LDA predicts that TaC (F-43m) has a calculated energy band gap of 0.00 eV.
PBEsol predicts that the (10-10) surface of WN (P63mc) (5.1 Å film) has a calculated energy band gap of 0.00 eV.
r2SCAN+D3(BJ) gives a 2D sheet of tungsten molybdenum sulfide (W2MoS6) (Cm, No. 8) (2L) a calculated energy band gap of 1.38 eV.
HSE06 predicts that HgZnSe2 (P3m1) has a calculated energy band gap of 0.67 eV.
HSE06@PBE predicts that a Ga3P2As(11-20) slab (P3m1, No. 156) (3.9 Å slab) has a calculated energy band gap of 2.42 eV.
LDA (VWN) gives BiSbSeTe2 (P2/m, No. 10) a calculated energy band gap of 0.00 eV.
Experimentally, Sn2Ni3S2 (R-3m) has a band gap of 0 eV (metallic, no gap). LDA gives shandite-type Sn2Ni3S2 (R-3m, No. 166) a calculated energy band gap of 0.00 eV.
PBE0@PBE predicts that a (110)-oriented slab of indium antimonide (InSb) (film thickness ~9 Å) has a calculated energy band gap of 1.92 eV.
HSE06@PBE predicts that a (001)-oriented slab of GeO2 (film thickness ~7 Å) has a calculated energy band gap of 2.01 eV.
PBE+D3(BJ) predicts that a SnGeSiN4(010) slab (P21/m, No. 11) (4.7 Å slab) has a calculated energy band gap of 0.17 eV.
In experiments on Mg0.25Zn0.75O (alloy, P63mc), the band gap is 3.83 eV (film, optical absorption). vdW-DF-C09 predicts that an ordered Mg0.25Zn0.75O(11-20) slab (P3m1, No. 156) (8.1 Å slab) has a calculated energy band gap of 1.85 eV.
Experiment gives MoSe2 (3-layer polytype, R3m) an optical gap of 1.4 eV (nanostructure, 2 layers, 4 K, photoluminescence). HSE06@PBE predicts that a sheet of 3R-MoSe2 (R3m) (2 layers) has a calculated energy band gap of 1.60 eV.